Calculated properties

α-cristobalite GeO2, uniaxially strained by -0.8% along [110]; DFT (PBEsol); volume: 15 Å³/atom [lab value: unstrained GeO2 (P42/mnm): volume = 9.26 Å³/atom (diffraction)]
ordered GaP0.5As0.5 (P-4m2); optB88-vdW (remark: without LO-TO splitting); highest zone-center phonon: 348 cm-1
TlInS (C2/m); PET-MAD-S 1.6 (machine-learned potential); formation energy: -0.4 eV/atom
C2MgN2Se2 (P21/c); r2SCAN+D3(BJ); density: 2.875 g/cm³; mean distance to the nearest neighbour: 1.471 Å; lattice constant a: 5.491 Å; lattice constant b: 3.882 Å; lattice constant c: 12.70 Å; β of the conventional cell: 91.42 °
LaAu2ZnIn (P4/nmm); mBEEF; calculated band gap: 0.0 eV
CS2 (Cmce), at a pressure of 1.5 GPa; HSE06+D3; calculated smallest direct gap: 3.725 eV; hole mass (harmonic mean over directions): 1.045 m_e
C4H4Cl2 (P-1), at 6 GPa; vdW-DF-cx; electron effective mass: 0.78 m_e
Pb2Zr3O8 (C2/m); DFT (r2SCAN); electron effective mass: 1.41 m_e
CN (Pnnm), at a pressure of 16 GPa; HSE12s; calculated smallest direct gap: 6.591 eV; hole mass (harmonic mean over directions): 0.635 m_e
Co2NiAg3 (P3m1); TPSS; density of states within about 0.2 eV of the Fermi level: 0.874 states/eV per atom; spin polarisation near the Fermi level: -65.85 %; largest spin moment on one atom: 1.891 μB
Y2ScGaN4 (Cmmm); PET-OMAD-S (machine-learned potential); volume: 13 Å³/atom
SnZnSeTe (P6_3mc); hybrid DFT (HSE06); calculated band gap: 1.0 eV